First-principles data

We ran DFT-HSE06 on Cd3Zn2Se3TeS [Cm] and found that its lattice parameter a is 22.27 Å, its unit-cell parameter b is 4.214 Å, its c-axis length is 5.931 Å, its ρ is 5.350 g/cm3, its mean nearest-neighbour distance is 2.527 Å and its lattice parameter β (conventional cell) is 105.4 deg.
When Ir4Ni5Pt [Amm2] is calculated with PET-OMat-S (machine-learned potential), the lowest optical phonon frequency at Γ (imaginary shown as negative) is 77.11 cm^-1.
When Cr4Al3 [I4/mmm] ((001) biaxial strain, ε = +0.8%) is calculated with DFT-PBEsol, the calculated bandgap energy is 0.00 eV.
When TiPo [P63/mmc] is calculated with DFT-r2SCAN, the average vF is 1.328 10⁵ m/s.
We ran PET-OMat-S (machine-learned potential) on Co2PtPdSi2 [P-4m2] and found that its formation energy from the elements is -0.47 eV per atom.
When AlGa4NP4 [R3m] is calculated with DFT-HSE06, the volume per atom is 18.3 Å^3/atom.
We ran DFT-HSE06 on Ta3VRh2 [Fmm2] and found that its electronic DOS in a window of about ±0.2 eV centered on the Fermi energy is 0.530 states/eV per atom.
We ran DFT-r2SCAN on MnGa2 [P4/mmm] and found that its net magnetization is 0.71 Bohr magnetons per atom.
We ran optB86b-vdW on SnC [P-4m2] and found that its electronic DOS in a window of about ±0.2 eV centered on the Fermi energy is 0.362 states/eV per atom.
We ran DFT-PBEsol on Au [Fm-3m] (+2.4% uniaxial strain along [110]) (remark: doubtful: the k-mesh, or the interpolation on it, may be too coarse) and found that its strain energy per atom is -1.296 meV per atom and its axial stress under uniaxial loading (tensile positive) is 0.011 GPa.
When Au2CuIn [P4/mmm] is calculated with DFT-r2SCAN, the electronic DOS in a window of about ±0.2 eV centered on the Fermi energy is 0.274 states/eV per atom, the average vF is 12.17 10⁵ m/s and the total energy with respect to the Pmmn structure is 28.95 meV per atom.
We ran mTASK on Eu2H3I [P-3m1] and found that its calculated bandgap energy is 0.73 eV.
We ran vdW-DF-C09 on CrMn2Pt [Fm-3m] (on the lattice of CrMn2Co) (remark: doubtful) and found that its net magnetization is 1.30 Bohr magnetons per atom.
When cubic PbHfO3 is calculated with MACE-MPA-0 (machine-learned potential), the volume per atom is 14.4 Å^3/atom. As measured, PbHfO3 (Pbam) has a volume of 14.10 Å³/atom (100 K, diffraction).
We ran PET-OMat-S (machine-learned potential) on A15 Nb3Rh and found that its formation energy from the elements is -0.29 eV per atom.
We ran rigid-ion Morse (force field) on Ba3NiO4 [R-3c] ([0001] axis strained uniaxially by -1%) and found that its strain energy per atom is 0.513 meV per atom and its axial stress under uniaxial loading (tensile positive) is -0.872 GPa.
When Fe5Sn [P-3m1] (-3% biaxial strain in the (0001) plane) is calculated with DFT-PBEsol (remark: doubtful), the strain energy per atom is 28.17 meV per atom.
We ran DFT-PBEsol on Ca2Pt2GaSn3 [Cm] (at 0.5 GPa) and found that its electronic DOS in a window of about ±0.2 eV centered on the Fermi energy is 0.319 states/eV per atom.
When Ba2VInAl2S8 [P-42m] is calculated with DFT-PBEsol, the lowest optical phonon frequency at Γ (imaginary shown as negative) is 38.98 cm^-1.
When C6H5BrN2 [P-1] (at 4 GPa) is calculated with DSH, the calculated lowest direct band-gap energy E_dir is 4.000 eV.
We ran r2SCAN+rVV10 on MoP2 [Cmc21] and found that its calculated bandgap energy is 0.00 eV. In experiments on MoP2 (Cmc21), the band gap is 0 eV (orthorhombic Cmc21, metallic, no gap).
We ran DFT-PBEsol on Ta [Im-3m] and found that its electronic DOS in a window of about ±0.2 eV centered on the Fermi energy is 1.329 states/eV per atom, its average vF is 6.071 10⁵ m/s and its total energy with respect to the Cccm structure is -114.1 meV per atom.
When Hg3ZnSe2Te2 [R3m] is calculated with DFT-r2SCAN, the volume per atom is 30.8 Å^3/atom.
We ran DFT-r2SCAN on La6ZnCuAl6Si4 [P-62m] and found that its calculated bandgap energy is 0.00 eV.
When MgGeIn2Ga2O8 [Cm] is calculated with DFT-HSE06, the volume per atom is 11.8 Å^3/atom.
When Ag3SiTe4 [Pmn21] is calculated with DFT (LDA), the electronic DOS in a window of about ±0.4 eV centered on the Fermi energy is 0.538 states/eV per atom.
When CuGaTe2 [Pm] is calculated with rMS-RPBEl, the electronic DOS in a window of about ±0.2 eV centered on the Fermi energy is 0.038 states/eV per atom.
When Mn3Ni5 [Cmmm] (-1% uniaxial strain along [010]) is calculated with PBEsol+DMFT, the calculated bandgap energy is 0.00 eV.
When CaMgAl2O5 [Cm] is calculated with DFT-r2SCAN, the photon energy at which the absorption coefficient reaches 10 μm⁻¹ is 6.267 eV, the R(589 nm) is 7.713 %, the real part of the complex refractive index at 589 nm is 1.769, the k (589 nm) is 0.000, the real part of the complex refractive index at 193 nm is 2.064 and the k (193 nm) is 0.174.
When GaAl4P4Sb [R3m] is calculated with PET-OMAD-S (machine-learned potential), the bulk modulus is 73 GPa.
When LaHfNbO6 [P312] is calculated with DFT-r2SCAN, the average electron effective mass is 1.74 m0.
We ran DFT-HSE06 on KAgHgS2 [C2/m] ((010) biaxial strain, ε = -3%) and found that its lattice parameter a is 15.36 Å, its unit-cell parameter b is 4.246 Å, its c-axis length is 8.615 Å, its ρ is 5.105 g/cm3, its mean nearest-neighbour distance is 2.607 Å and its shortest bond length from Hg to its first coordination sphere is 2.435 Å.